formula & symmetry & case & functional & remark & result & measured \\
\hline
tetragonal Sc$_{2}$Ga$_{2}$As$_{3}$N & I4/mmm, No. 139 & - & PBEsol+SOC & - & DOS within ~0.2 eV of E$_{F}$ 0.189 states/eV per atom & - \\
VReS3Se & P3m1 & - & PBE+D3(BJ) & - & crystallographic density D$_{x}$ 6.598 g/cm3; average nearest-neighbor distance 2.385 Å; a 3.206 Å; c-axis lattice parameter 11.66 Å; average nearest-neighbor distance at the 6-coordinate V site 2.405 Å & - \\
AlN (aluminium nitride) & - & - & GGA-PBE & - & incompressibility 194 GPa & bulk modulus 207.9 GPa (wurtzite) \\
Pt3Ni3GeSi5 & Pm & +3.6% shear strain between [010] and [001] & vdW-DF-cx & doubtful & DOS within ~0.4 eV of E$_{F}$ 0.270 states/eV per atom & - \\
cubic Fe (elemental iron) & Fd$\bar{3}$m, No. 227 & - & GGA-PBE & doubtful & DOS within ~0.2 eV of E$_{F}$ 0.921 states/eV per atom & - \\
cubic Cu$_{2}$AgSn & Fm$\bar{3}$m, No. 225 & +2.25% biaxial strain in the (001) plane, other dimensions held & GGA-PBEsol & - & DOS within ~0.2 eV of E$_{F}$ 0.225 states/eV per atom; mean magnitude of the group velocity on the Fermi surface 11.81 10⁵ m/s; ΔE vs. the undeformed cell 10.50 meV atom⁻¹; average in-plane stress (σ$_{xx}$ + σ$_{yy}$)/2 (tensile > 0) 4.796 GPa & - \\
trigonal TaNbC & P3m1, No. 156 & +1.5% biaxial strain in the (10-10) plane & r²SCAN & - & c-axis lattice parameter 15.11 Å; crystallographic density D$_{x}$ 11.11 g/cm3; average nearest-neighbor distance 2.185 Å; distance from niobium to the closest atom in its first coordination shell 2.195 Å; longest Nb bond length in the first coordination shell 2.220 Å; perpendicular strain ε$_{⊥}$ along the (10$\bar{1}$0) normal -1.096 % & - \\
2H-lead diiodide & - & +3% biaxial strain in the (0001) plane & r2SCAN+rVV10 & - & wavenumber of the lowest-lying optical phonon at the Brillouin zone centre (negative if imaginary) 53.30 1/cm & - \\